Computed values

r²SCAN run on GaFeMnV (No. 216), +3.6% uniaxial strain along [111], other dimensions held (remark: doubtful) finished: calculated electronic band gap = 0.00 eV
r²SCAN+rVV10 run on Si7C5Ge2 (R3m), at 1 GPa finished: lattice parameter a = 3.019 Å, length of lattice vector c = 69.63 Å, mass per unit volume = 3.643 g/cm^3, average nearest-neighbor distance = 1.953 Å, distance from carbon to the closest atom in its first coordination shell = 1.853 Å, first-shell C bond distance (max.) = 1.902 Å
AM05 run on PbCoRh₂ (No. 139) finished: total magnetic moment per atom = 0.56 μB/atom
DFT-LDA run on La2Sc2HfZrPt4 (C222), +6.75% shear strain between [100] and [001] finished: density of states within about 0.2 eV of the Fermi energy = 0.916 states/eV per atom
HSE run on Pb₃S₂Te (No. 164), P3m1 order with 33% unlike pairs finished: E_form = -0.50 eV/atom
r²SCAN run on NpBr₄ (No. 141) finished: largest local spin magnetic moment μ_spin = 3.088 μB
MACE-MPA-0 (machine-learned potential) run on Sc3CoCu2 (P4/mmm) finished: atomic volume = 16.6 A^3/atom
PET-OMAD-S (machine-learned potential) run on ZnAgTe₂ (No. 38) finished: compression modulus = 49 GPa
GGA-PBEsol run on Ga₆InP₄As₃ (No. 160) finished: atomic volume = 21.9 A^3/atom
HSE06+BSE run on TiOF₂ (No. 15), on the lattice of VOF2 finished: electron–hole binding energy of the lowest direct excitonic state = 0.849 eV, first bright exciton energy EX = 3.098 eV, BSE refractive index at 589 nm = 2.441
r²SCAN run on ZrSnGe₂O₈ (No. 111) finished: E_form = -2.05 eV/atom
PBEsol0 run on beta-GeTe (remark: doubtful) finished: calculated electronic band gap = 1.03 eV; vs expt.: GeTe (distorted rock salt, R3m): band gap = 0.6 eV